DFT results

BaAgBiSe$_3$ in P2$_1$/m, No. 11 | HSE | highest vibration at Γ, without the longitudinal shift, in HSE06 160 cm⁻¹ | scattering efficiency of the strongest Raman line above 50 cm⁻¹ in HSE06 1879.4 10⁻⁹ per cm and steradian | scattering efficiency of all the Raman lines above 50 cm⁻¹, longitudinal ones aside, in HSE06 6168.5 10⁻⁹ per cm and steradian | share of the strongest Raman line in the spectrum's area, in HSE06 30 % | frequency of the strongest Raman line in HSE06 160 cm⁻¹
CaCo2O4 in Pnma | HSE | highest vibration at Γ, without the longitudinal shift, in HSE06 708 cm⁻¹ | strength of the strongest infrared line in HSE06 1070 km/mol per formula unit | strength per volume of all the infrared lines in HSE06 58.73 km/mol per Å³ | share of the strongest infrared line in the strength of all, in HSE06 28 % | frequency of the strongest infrared line in HSE06 612 cm⁻¹
pseudobrookite MgTi$_2$O$_5$ | HSE | highest vibration at Γ, without the longitudinal shift, in HSE06 801 cm⁻¹ | scattering efficiency of the strongest Raman line above 50 cm⁻¹ in HSE06 435.2 10⁻⁹ per cm and steradian | scattering efficiency of all the Raman lines above 50 cm⁻¹, longitudinal ones aside, in HSE06 1968.7 10⁻⁹ per cm and steradian | share of the strongest Raman line in the spectrum's area, in HSE06 22 % [experimental value: highest zone-centre phonon = 784 cm⁻¹ (at room temperature, by Raman spectroscopy, on a powder)]
NiRhTeO$_6$ in P4$_2$nm, No. 102 | HSE | highest vibration at Γ, without the longitudinal shift, in HSE06 779 cm⁻¹ | strength of the strongest infrared line in HSE06 2414 km/mol per formula unit | strength per volume of all the infrared lines in HSE06 94.05 km/mol per Å³ | share of the strongest infrared line in the strength of all, in HSE06 27 % | frequency of the strongest infrared line in HSE06 526 cm⁻¹
elpasolite K$_2$NaCrF$_6$ | HSE | highest vibration at Γ, without the longitudinal shift, in HSE06 558 cm⁻¹ | strength of the strongest infrared line in HSE06 1255 km/mol per formula unit | strength per volume of all the infrared lines in HSE06 13.83 km/mol per Å³ | share of the strongest infrared line in the strength of all, in HSE06 63 % | frequency of the strongest infrared line in HSE06 527 cm⁻¹
NbSiO$_4$ in I4$_1$/amd, No. 141 | HSE | highest vibration at Γ, without the longitudinal shift, in HSE06 1074 cm⁻¹ | scattering efficiency of the strongest Raman line above 50 cm⁻¹ in HSE06 146.3 10⁻⁹ per cm and steradian | scattering efficiency of all the Raman lines above 50 cm⁻¹, longitudinal ones aside, in HSE06 435.0 10⁻⁹ per cm and steradian | share of the strongest Raman line in the spectrum's area, in HSE06 34 % | frequency of the strongest Raman line in HSE06 1074 cm⁻¹
TmCu3S3 in R-3 | HSE | highest vibration at Γ, without the longitudinal shift, in HSE06 330 cm⁻¹ | scattering efficiency of the strongest Raman line between 150 and 450 cm⁻¹ in HSE06 508.1 10⁻⁹ per cm and steradian | scattering efficiency of all the Raman lines between 150 and 450 cm⁻¹, longitudinal ones aside, in HSE06 918.5 10⁻⁹ per cm and steradian | share of the strongest Raman line between 150 and 450 cm⁻¹ in the spectrum's area, in HSE06 17 % | strongest Raman line between 150 and 450 cm⁻¹ in HSE06 320 cm⁻¹
brookite TiO2 in Pbca | HSE06+D3 | highest vibration at Γ, without the longitudinal shift, in HSE06 902 cm⁻¹ | scattering efficiency of the strongest Raman line above 50 cm⁻¹ in HSE06 996.1 10⁻⁹ per cm and steradian | share of the strongest Raman line in the spectrum's area, in HSE06 23 % | scattering efficiency of all the Raman lines above 50 cm⁻¹, longitudinal ones aside, in HSE06 4286.0 10⁻⁹ per cm and steradian | frequency of the strongest Raman line in HSE06 159 cm⁻¹ [experimental value: TiO2 (rutile, P42/mnm): highest zone-centre phonon = 826 cm⁻¹ (B2g, highest Raman-active mode)]
pseudobrookite Fe$_2$TiO$_5$ | HSE | highest vibration at Γ, without the longitudinal shift, in HSE06 801 cm⁻¹ | strength of the strongest infrared line in HSE06 3078 km/mol per formula unit | strength per volume of all the infrared lines in HSE06 120.12 km/mol per Å³ | share of the strongest infrared line in the strength of all, in HSE06 28 % | frequency of the strongest infrared line in HSE06 460 cm⁻¹
antipolar orthorhombic HfO$_2$ | HSE06+D3 | highest vibration at Γ, without the longitudinal shift, in HSE06 806 cm⁻¹ | scattering efficiency of the strongest Raman line above 50 cm⁻¹ in HSE06 79.8 10⁻⁹ per cm and steradian | share of the strongest Raman line in the spectrum's area, in HSE06 22 % | scattering efficiency of all the Raman lines above 50 cm⁻¹, longitudinal ones aside, in HSE06 364.8 10⁻⁹ per cm and steradian | frequency of the strongest Raman line in HSE06 381 cm⁻¹ [experimental value: HfO2 (monoclinic, P21/c): highest zone-centre phonon = 774 cm⁻¹ (highest Raman-active mode, Raman spectroscopy)]
Ca$_3$IrO$_6$ in R$\bar{3}$, No. 148 | HSE | highest vibration at Γ, without the longitudinal shift, in HSE06 759 cm⁻¹ | strength of the strongest infrared line in HSE06 2693 km/mol per formula unit | strength per volume of all the infrared lines in HSE06 69.50 km/mol per Å³ | share of the strongest infrared line in the strength of all, in HSE06 28 %
Cu$_2$MoO$_4$ in Fddd, No. 70 | HSE (remark: relaxed again into space group I4_1/amd) | highest vibration at Γ, without the longitudinal shift, in HSE06 980 cm⁻¹ | strength of the strongest infrared line in HSE06 1153 km/mol per formula unit | strength per volume of all the infrared lines in HSE06 27.23 km/mol per Å³ | share of the strongest infrared line in the strength of all, in HSE06 35 % | frequency of the strongest infrared line in HSE06 914 cm⁻¹
chalcopyrite LiInSe$_2$ in I$\bar{4}$2d, No. 122 | HSE06+D3 | highest vibration at Γ, without the longitudinal shift, in HSE06 390 cm⁻¹ | scattering efficiency of the strongest Raman line above 50 cm⁻¹ in HSE06 1185.0 10⁻⁹ per cm and steradian | share of the strongest Raman line in the spectrum's area, in HSE06 47 % | scattering efficiency of all the Raman lines above 50 cm⁻¹, longitudinal ones aside, in HSE06 2499.3 10⁻⁹ per cm and steradian | frequency of the strongest Raman line in HSE06 172 cm⁻¹
layered LiCoO2 in R-3m, No. 166 | HSE | highest vibration at Γ, without the longitudinal shift, in HSE06 632 cm⁻¹ | scattering efficiency of the strongest Raman line above 50 cm⁻¹ in HSE06 234.2 10⁻⁹ per cm and steradian | scattering efficiency of all the Raman lines above 50 cm⁻¹, longitudinal ones aside, in HSE06 317.8 10⁻⁹ per cm and steradian | share of the strongest Raman line in the spectrum's area, in HSE06 74 % | frequency of the strongest Raman line in HSE06 628 cm⁻¹ [experimental value: highest zone-centre phonon = 595 cm⁻¹ (rhombohedral layered, Raman spectroscopy)]
HfV$_2$O$_7$ in Pa$\bar{3}$, No. 205 | HSE | highest vibration at Γ, without the longitudinal shift, in HSE06 1078 cm⁻¹ | strength of the strongest infrared line in HSE06 10962 km/mol per formula unit | strength per volume of all the infrared lines in HSE06 106.56 km/mol per Å³ | share of the strongest infrared line in the strength of all, in HSE06 59 % | frequency of the strongest infrared line in HSE06 815 cm⁻¹
Tb2MnSe4 in Fd-3m | HSE | highest vibration at Γ, without the longitudinal shift, in HSE06 200 cm⁻¹ | strength of the strongest infrared line in HSE06 953 km/mol per formula unit | strength per volume of all the infrared lines in HSE06 9.06 km/mol per Å³ | share of the strongest infrared line in the strength of all, in HSE06 53 %
SnSiO$_3$ in R$\bar{3}$, No. 148 | HSE06+D3 | highest vibration at Γ, without the longitudinal shift, in HSE06 829 cm⁻¹ | share of the strongest infrared line in the strength of all, in HSE06 46 % | strength of the strongest infrared line in HSE06 2406 km/mol per formula unit | strength per volume of all the infrared lines in HSE06 80.64 km/mol per Å³ | frequency of the strongest infrared line in HSE06 603 cm⁻¹
spinel Ni$_2$GeO$_4$ | HSE | highest vibration at Γ, without the longitudinal shift, in HSE06 770 cm⁻¹ | scattering efficiency of the strongest Raman line above 50 cm⁻¹ in HSE06 230.9 10⁻⁹ per cm and steradian | scattering efficiency of all the Raman lines above 50 cm⁻¹, longitudinal ones aside, in HSE06 285.5 10⁻⁹ per cm and steradian | share of the strongest Raman line in the spectrum's area, in HSE06 81 % | frequency of the strongest Raman line in HSE06 770 cm⁻¹
ZnInAlS4 in I-4 | HSE | highest vibration at Γ, without the longitudinal shift, in HSE06 449 cm⁻¹ | strength of the strongest infrared line in HSE06 686 km/mol per formula unit | strength per volume of all the infrared lines in HSE06 15.63 km/mol per Å³ | share of the strongest infrared line in the strength of all, in HSE06 27 %
Sb$_2$S$_3$ in R$\bar{3}$m, No. 166 | HSE06+D3 | highest vibration at Γ, without the longitudinal shift, in HSE06 307 cm⁻¹ | share of the strongest infrared line in the strength of all, in HSE06 93 % | strength of the strongest infrared line in HSE06 6200 km/mol per formula unit | strength per volume of all the infrared lines in HSE06 57.77 km/mol per Å³ | frequency of the strongest infrared line in HSE06 85 cm⁻¹
ScInSe$_3$ in Cmc2$_1$, No. 36 | HSE06+D3 | highest vibration at Γ, without the longitudinal shift, in HSE06 295 cm⁻¹ | share of the strongest infrared line in the strength of all, in HSE06 29 % | strength of the strongest infrared line in HSE06 518 km/mol per formula unit | strength per volume of all the infrared lines in HSE06 14.58 km/mol per Å³ | frequency of the strongest infrared line in HSE06 209 cm⁻¹
LiNi3O4 in C2/m | HSE | highest vibration at Γ, without the longitudinal shift, in HSE06 592 cm⁻¹ | strength of the strongest infrared line in HSE06 843 km/mol per formula unit | strength per volume of all the infrared lines in HSE06 66.51 km/mol per Å³ | share of the strongest infrared line in the strength of all, in HSE06 18 % | frequency of the strongest infrared line in HSE06 424 cm⁻¹
orthorhombic Ni$_3$(AsO$_4$)$_2$ | HSE | highest vibration at Γ, without the longitudinal shift, in HSE06 876 cm⁻¹ | scattering efficiency of the strongest Raman line above 50 cm⁻¹ in HSE06 287.3 10⁻⁹ per cm and steradian | scattering efficiency of all the Raman lines above 50 cm⁻¹, longitudinal ones aside, in HSE06 561.5 10⁻⁹ per cm and steradian | share of the strongest Raman line in the spectrum's area, in HSE06 51 % | frequency of the strongest Raman line in HSE06 848 cm⁻¹
double perovskite La$_2$ZnTiO$_6$ | HSE | highest vibration at Γ, without the longitudinal shift, in HSE06 712 cm⁻¹ | strength of the strongest infrared line in HSE06 1771 km/mol per formula unit | strength per volume of all the infrared lines in HSE06 93.99 km/mol per Å³ | share of the strongest infrared line in the strength of all, in HSE06 15 % | frequency of the strongest infrared line in HSE06 189 cm⁻¹
Hg$_2$Ni$_2$OF$_6$ in Fd$\bar{3}$m, No. 227 | HSE | highest vibration at Γ, without the longitudinal shift, in HSE06 507 cm⁻¹ | scattering efficiency of the strongest Raman line above 50 cm⁻¹ in HSE06 223.8 10⁻⁹ per cm and steradian | scattering efficiency of all the Raman lines above 50 cm⁻¹, longitudinal ones aside, in HSE06 303.2 10⁻⁹ per cm and steradian | share of the strongest Raman line in the spectrum's area, in HSE06 74 % | frequency of the strongest Raman line in HSE06 184 cm⁻¹
Cu3VO4 in I-42m | HSE | highest vibration at Γ, without the longitudinal shift, in HSE06 771 cm⁻¹
BaCuScS3 in Cmcm | HSE | highest vibration at Γ, without the longitudinal shift, in HSE06 317 cm⁻¹ | scattering efficiency of the strongest Raman line between 150 and 450 cm⁻¹ in HSE06 65.0 10⁻⁹ per cm and steradian | scattering efficiency of all the Raman lines between 150 and 450 cm⁻¹, longitudinal ones aside, in HSE06 232.7 10⁻⁹ per cm and steradian | share of the strongest Raman line between 150 and 450 cm⁻¹ in the spectrum's area, in HSE06 11 %
RbTbCdTe$_3$ in Cmcm, No. 63 | HSE | highest vibration at Γ, without the longitudinal shift, in HSE06 166 cm⁻¹ | scattering efficiency of the strongest Raman line above 50 cm⁻¹ in HSE06 618.0 10⁻⁹ per cm and steradian | scattering efficiency of all the Raman lines above 50 cm⁻¹, longitudinal ones aside, in HSE06 1668.8 10⁻⁹ per cm and steradian | share of the strongest Raman line in the spectrum's area, in HSE06 37 % | frequency of the strongest Raman line in HSE06 124 cm⁻¹
Sr$_3$Bi$_2$Te$_2$S$_4$ in R$\bar{3}$m, No. 166 | HSE06+D3 | highest vibration at Γ, without the longitudinal shift, in HSE06 284 cm⁻¹ | share of the strongest infrared line in the strength of all, in HSE06 29 % | strength of the strongest infrared line in HSE06 1674 km/mol per formula unit | strength per volume of all the infrared lines in HSE06 18.89 km/mol per Å³
VSiO$_4$ in I4$_1$/amd, No. 141 | HSE | highest vibration at Γ, without the longitudinal shift, in HSE06 1112 cm⁻¹ | scattering efficiency of the strongest Raman line above 50 cm⁻¹ in HSE06 177.5 10⁻⁹ per cm and steradian | scattering efficiency of all the Raman lines above 50 cm⁻¹, longitudinal ones aside, in HSE06 873.2 10⁻⁹ per cm and steradian | share of the strongest Raman line in the spectrum's area, in HSE06 20 %
Li$_2$BaSnTe$_4$ in I$\bar{4}$2m, No. 121 | HSE | highest vibration at Γ, without the longitudinal shift, in HSE06 280 cm⁻¹ | strength of the strongest infrared line in HSE06 652 km/mol per formula unit | strength per volume of all the infrared lines in HSE06 7.01 km/mol per Å³ | share of the strongest infrared line in the strength of all, in HSE06 35 %
CuCdVO$_4$ in Cmcm, No. 63 | HSE | highest vibration at Γ, without the longitudinal shift, in HSE06 875 cm⁻¹ | strength of the strongest infrared line in HSE06 1618 km/mol per formula unit | strength per volume of all the infrared lines in HSE06 59.23 km/mol per Å³ | share of the strongest infrared line in the strength of all, in HSE06 31 %